Calculated properties

Crystal; Symmetry; System; observed; Theory; Calculated band gap [eV]
Zn₂MgO₃; P3m1, no. 156; P = 12 GPa; Zn2MgO3 (alloy, P63mc): band gap 3.99 eV (film, optical transmission); GW (G0W0@PBE); 2.98
Ag₂FBr; P4/nmm, no. 129; -; -; PBE+D3; 0.59
cubic PbCsF₃; Pm3̄m, no. 221; -; -; r²SCAN; 3.06
In2AlBZrO6; R3m; -; -; HSE06@PBE; 3.25